DFT results

We ran r²SCAN on RbZnP [P63/mmc] and found that its incompressibility is 40 GPa.

We ran G0W0 with spin-orbit coupling on K2Zn2Se3 [C2/c] and found that its calculated bandgap energy is 3.1 eV.

When Sc3Pd2In3 [P-62m] is calculated with r²SCAN, the total magnetic moment per atom is 0.0 μB per atom.

We ran r²SCAN on LiSmS2 [R-3m] and found that its E_f is -2.1 eV/atom.

When LaGaOS2 [Pbcm] is calculated with r2SCAN+rVV10, the mass per unit volume is 5.23 g cm⁻³, the signed distance to the hull of all other phases (positive above) is -36 meV atom⁻¹ and the atomization energy per atom is 5.45 eV/atom.

When Bi3O2Se3 [I4/mmm] is calculated with r2SCAN+D4, the E_f is -0.8 eV/atom.

We ran r²SCAN on the (110) surface of LaOF [F-43m] and found that its VBM depth below vacuum is 5.2 eV.

When Tl4GeI6 [P4/mnc] is calculated with HSE06, the calculated bandgap energy is 2.3 eV.

When BaCaGe [Pnma] is calculated with r²SCAN, the total magnetic moment per atom is 0.0 μB per atom.

We ran the Bethe-Salpeter equation (on r2SCAN's bands, from HSE06's gap) on zinc-blende magnesium monosulfide (gap: HSE06) and found that its first bright exciton energy (based on the HSE06 gap) is 4.29 eV.

When the wolframite-type scandium orthotantalate(010) surface is calculated with band alignment (HSE06, as a correction to r2SCAN+rVV10), the minimum band offset relative to InP (HSE06) is 1.85 eV, the HSE06 valence band offset (hole barrier) from InP at the most stable surface is 2.58 eV and the HSE06 conduction band offset relative to InP for the most stable surface is 1.85 eV.

We ran r2SCAN+U on HfV2O7 [Pa-3] and found that its mean atomic volume is 17 Å³/atom. In experiments on HfV2O7 (Pa-3), the volume is 16.77 Å³/atom (diffraction).

When the Bi2TeS5(100) surface [P21/m] is calculated with r2SCAN+rVV10, the surface energy per unit area is 0.2 J/m².

When NbO (niobium(II) oxide) [Pm-3m] (treated as non-magnetic) is calculated with r²SCAN, the mean atomic volume is 12 Å³/atom. Experiment gives NbO (Pm-3m) a volume of 12.44 Å³/atom (diffraction).

When a neutral C vacancy in Ti5VC4 [C2/m] is calculated with r2SCAN with the RPA's correction, the RPA-corrected vacancy formation energy of the most electronegative element is 1.00 eV.

We ran r²SCAN on the SrLaZnRuO6(010) surface [Pc] and found that its VBM depth below vacuum is 5.2 eV.